CuCr2Se4 [I41/amd] by GGA-PBEsol → DOS near E<sub>F</sub> (about ±0.4 eV) 0.343 states/eV per atom, spin polarization near the Fermi level 66.67 %, max. atomic spin moment m<sub>s</sub> 2.753 Bohr magnetons [lab value: CuCr2Se4 (Fd-3m): ordered moment = 2.81 μB (for Cr, neutron diffraction)]
Mg<sub>4</sub>Pd<sub>5</sub>Au<sub>4</sub> [No. 2], Fe replacing Pd (next to 3 Au, 5 Mg and 4 Pd), substituted fraction x = 1/10 by GGA-PBEsol → DOS near E<sub>F</sub> (about ±0.4 eV) 0.433 states/eV per atom, spin polarization near the Fermi level -22.86 %, total spin magnetic moment of the cell 3.211 Bohr magnetons, max. atomic spin moment m<sub>s</sub> 3.049 Bohr magnetons
Ta<sub>5</sub>NbC<sub>6</sub> [No. 164], neutral Ta vacancy (site 2 of 3), 48-atom supercell, referenced to the pure elements by r²SCAN (remark: doubtful) → E<sub>form</sub> 3.98 eV
Ba<sub>6</sub>PtAu<sub>2</sub>Zn [No. 146], neutral Ba vacancy (site 1 of 2), 30-atom supercell, referenced to the pure elements by PET-OMat-S (machine-learned potential) → E<sub>form</sub> 1.23 eV
Pd3Se [Cmcm], (100) surface, 11.5 Å film by optB88-vdW (remark: doubtful: it includes the strain energy of another functional's geometry) → surface formation energy 1.42 J/m²
Li2BaSiTe4 [I-42m], (100) surface, 7.5 Å film by SOGGA (remark: doubtful: it includes the strain energy of another functional's geometry) → surface formation energy 0.33 J/m²
NbCoGe (11-20) [No. 186], d<sub>slab</sub> = 4.0 Å by r²SCAN → surface formation energy 2.15 J/m²
W<sub>5</sub>Ag<sub>2</sub> (110) [No. 12], d<sub>slab</sub> = 8.7 Å by r²SCAN → DOS near E<sub>F</sub> (about ±0.2 eV) 0.678 states/eV per atom
Ta<sub>2</sub>AgAl<sub>3</sub> [No. 194], neutral Ag-on-Ta antisite, simulation box of 36 atoms by HSE → DOS near E<sub>F</sub> (about ±0.4 eV) 0.254 states/eV per atom
LaRhGa [P4/nmm], (100) surface, 8.6 Å film by HSE12s → DOS near E<sub>F</sub> (about ±0.2 eV) 0.556 states/eV per atom
Pt<sub>5</sub>PbSi [No. 123], neutral Pt vacancy (11-fold site), simulation box of 28 atoms by r²SCAN → DOS near E<sub>F</sub> (about ±0.4 eV) 0.226 states/eV per atom
Pt<sub>4</sub>Au (110) [No. 87], d<sub>slab</sub> = 13.3 Å by HSE → DOS near E<sub>F</sub> (about ±0.2 eV) 0.729 states/eV per atom
TiNiGe, (110)-oriented slab, roughly 8 angstroms thick, using the ordered phase's crystallographic axes, outermost germanium atoms replaced by tin by GGA-PBEsol → nearest-neighbor distance averaged over all atoms 2.401 angstrom, height difference Δz between the highest and lowest atoms 6.789 angstrom, d<sub>NN</sub> between a substituted site and the rest of the film 2.586 angstrom
BaIrO<sub>3</sub> [No. 186] by HISS (remark: doubtful) → calculated minimum vertical band gap 0.837 eV [lab value: BaIrO3 (9R, C2/m): optical gap = 0.15 eV (single crystal, approximate, gap opening below the 180 K magnetic transition)]
Zr<sub>8</sub>CN<sub>7</sub> [No. 123], neutral N vacancy (site 2 of 4), simulation box of 32 atoms by r²SCAN → DOS near E<sub>F</sub> (about ±0.4 eV) 0.326 states/eV per atom
NaH<sub>3</sub>ZnO<sub>3</sub> (110) [No. 106], d<sub>slab</sub> = 7.6 Å by PBEsol+D3(BJ) (remark: doubtful: it includes the strain energy of another functional's geometry) → surface formation energy 0.86 J/m²
Ti<sub>4</sub>SnPN<sub>2</sub> (11-20) [No. 187], d<sub>slab</sub> = 6.2 Å by r²SCAN → DOS near E<sub>F</sub> (about ±0.2 eV) 0.508 states/eV per atom
Sn<sub>4</sub>S<sub>6</sub>SeTe [No. 8], neutral Se-on-S antisite (site 1 of 4), simulation box of 24 atoms by HSE → calculated max. energy gap near E<sub>F</sub> 0.936 eV, calculated HOMO-LUMO gap 0.936 eV
ZrMo<sub>2</sub>SiC<sub>4</sub> (11-20) [No. 156], d<sub>slab</sub> = 8.5 Å by AM05 → work function φ 3.65 eV
BaRuIrGe<sub>2</sub> [No. 119] by BLYP (remark: doubtful: it includes the strain energy of another functional's geometry) → formation energy -0.52 eV atom⁻¹
ZrPdSi [No. 157], Ga replacing Si (next to 6 Pd and 3 Zr), substituted fraction x = 1/9 by MS-PBEl → DOS near E<sub>F</sub> (about ±0.4 eV) 0.478 states/eV per atom
Y<sub>2</sub>Co<sub>2</sub>Zn (100) [No. 71], d<sub>slab</sub> = 6.1 Å by PET-OMat-S (machine-learned potential) → surface formation energy 1.33 J/m²
Ba<sub>2</sub>AuIn<sub>3</sub>Al<sub>4</sub> [No. 115] by HSE → DOS near E<sub>F</sub> (about ±0.4 eV) 0.310 states/eV per atom
beta-TaNO [No. 14], Mg replacing Ta, substituted fraction x = 1/8 by r²SCAN → a-axis lattice constant 5.049 angstrom, unit cell dimension b 4.940 angstrom, c-axis lattice parameter 5.323 angstrom, doped-site bond distance d<sub>avg</sub>, averaged over the 7 nearest neighbours 2.118 angstrom, relative change in mean atomic volume 2.028 %
BaRhPd<sub>2</sub>Ga<sub>4</sub> (11-20) [No. 166], d<sub>slab</sub> = 10.6 Å by vdW-DF-cx → work function φ 3.52 eV
BaGaAlTe<sub>4</sub>, (100)-oriented slab, roughly 8 angstroms thick, using the ordered phase's crystallographic axes, outermost tellurium atoms replaced by selenium by HSE → ionization energy 5.95 eV
Hf<sub>2</sub>GaC [No. 166], neutral C vacancy, simulation box of 28 atoms by HSE → DOS near E<sub>F</sub> (about ±0.4 eV) 0.280 states/eV per atom
RbMnO<sub>2</sub> [No. 2] by PBEsol+U (remark: not the ground state) → calculated max. energy gap near E<sub>F</sub> 1.779 eV, calculated HOMO-LUMO gap 1.779 eV
In<sub>5</sub>Ga<sub>2</sub>P<sub>5</sub>As<sub>2</sub> [No. 44], Sb replacing As (next to 4 In), substituted fraction x = 1/4 by r²SCAN-L (remark: doubtful: it includes the strain energy of another functional's geometry) → substitutional energy 0.62 eV
In<sub>5</sub>AlAsSb<sub>5</sub> [No. 8] by r²SCAN → a-axis lattice constant 15.04 angstrom, unit cell dimension b 4.540 angstrom, c-axis lattice parameter 12.82 angstrom
Ir<sub>4</sub>Cu (101) [No. 87], d<sub>slab</sub> = 6.4 Å by r²SCAN → DOS near E<sub>F</sub> (about ±0.2 eV) 1.095 states/eV per atom
alpha-BiSeO<sub>3</sub>Cl, neutral O self-interstitial, simulation box of 24 atoms by r²SCAN+D3(BJ)-ATM → calculated max. energy gap near E<sub>F</sub> 3.296 eV, calculated HOMO-LUMO gap 3.296 eV